Calculated properties

As measured, Ba2ZrO4 (I4/mmm) has a volume of 17.16 Å³/atom (diffraction). K2NiF4-type Ba2ZrO4 was studied in r2SCAN meta-GGA, where its volume per atom equals 17 Å^3/atom. In the lab, GeO2 (P42/mnm) shows a volume of 9.26 Å³/atom (diffraction). Within r2SCANh, alpha-PbO2-type GeO2 is found to have a volume per atom of 9 Å^3/atom. Cd2SiS4 in I-42m was studied in HSE06 hybrid DFT, where its volume per atom equals 25 Å^3/atom. Within r2SCAN+U, Al2MoO6 in P4_2/mnm is found to have a volume per atom of 10 Å^3/atom. Within r2SCAN meta-GGA, Sc2AlN in C2/c is found to have a volume per atom of 16 Å^3/atom. Experimentally, Sc2O2S (P63/mmc) has a volume of 13.43 Å³/atom (diffraction). Within r2SCAN meta-GGA, Sc2O2S in P6_3/mmc is found to have a volume per atom of 14 Å^3/atom. Ti7Sn3H2 in Cmmm was studied in r2SCAN meta-GGA, where its volume per atom equals 15 Å^3/atom. Within r2SCAN meta-GGA, SrCa2Ga2Si2 in Immm is found to have a volume per atom of 25 Å^3/atom. In the lab, Th3N4 (R-3m) shows a volume of 16.96 Å³/atom (diffraction). Within HSE06 hybrid DFT, Th3N4 in R-3m is found to have a volume per atom of 17 Å^3/atom. BaCuGa in P6_3/mmc was studied in r2SCAN meta-GGA, where its volume per atom equals 27 Å^3/atom. Within r2SCAN meta-GGA, TaCuGe in Pnma is found to have a volume per atom of 15 Å^3/atom. Within r2SCAN+U, AgCrF6 in P-1 is found to have a volume per atom of 13 Å^3/atom. Na2Pt3Al9 in Cmcm was studied in r2SCAN meta-GGA, where its volume per atom equals 17 Å^3/atom. Measurements on SrPt5 (P6/mmm) find a volume of 18.35 Å³/atom (diffraction). SrPt5 in P6/mmm was studied in r2SCAN+rVV10, where its volume per atom equals 18 Å^3/atom. As measured, TlInS2 (P63/mmc) has a volume of 23.63 Å³/atom (diffraction). TlInS2-III was studied in r2SCAN+rVV10, where its volume per atom equals 24 Å^3/atom. CsAs2Te4 in P-1 was studied in r2SCAN+rVV10, where its volume per atom equals 37 Å^3/atom. In3Sn10Bi3 in P-62m was studied in r2SCAN+rVV10, where its volume per atom equals 29 Å^3/atom. In experiments on Ca3Al2O6 (Pm-3m), the volume is 13.43 Å³/atom (diffraction). Ca3Al2O6 in R-3 was studied in PBE0, where its volume per atom equals 14 Å^3/atom. Within r2SCAN+rVV10, Y2Ir2Sn in P4/mbm is found to have a volume per atom of 21 Å^3/atom. Li4ScPd3 in Immm was studied in r2SCAN meta-GGA, where its volume per atom equals 15 Å^3/atom. Within HSE06 hybrid DFT, Sr3GeO5 in P4/ncc is found to have a volume per atom of 16 Å^3/atom. Within r2SCAN+rVV10, Ti3PtN in Cmcm is found to have a volume per atom of 14 Å^3/atom. La2Ni4ZnGe3 in P4mm was studied in r2SCAN meta-GGA, where its volume per atom equals 17 Å^3/atom. Within r2SCAN+rVV10, Y2PbTe in I4_1/amd is found to have a volume per atom of 30 Å^3/atom. Within r2SCAN meta-GGA, MgZrSb in I4/mmm is found to have a volume per atom of 24 Å^3/atom. Pb4Zr3TeO13 in R3m was studied in r2SCAN+rVV10, where its volume per atom equals 15 Å^3/atom. Within r2SCAN meta-GGA, Ba3CdNb2O9 in P-3c1 is found to have a volume per atom of 15 Å^3/atom. Within r2SCAN meta-GGA, Ba4Bi3O11 in Amm2 is found to have a volume per atom of 18 Å^3/atom. Cd2SnGeP4 in I-4 was studied in r2SCAN meta-GGA, where its volume per atom equals 24 Å^3/atom. Within r2SCAN meta-GGA, MgTi3Co4 in Im-3m is found to have a volume per atom of 13 Å^3/atom. Experimentally, LiHgPO4 (P-421m) has a volume of 12.14 Å³/atom (293 K, diffraction). LiHgPO4 in P-42_1m was studied in r2SCANh, where its volume per atom equals 12 Å^3/atom. MgBeSe2 in I-42d was studied in r2SCAN meta-GGA, where its volume per atom equals 21 Å^3/atom.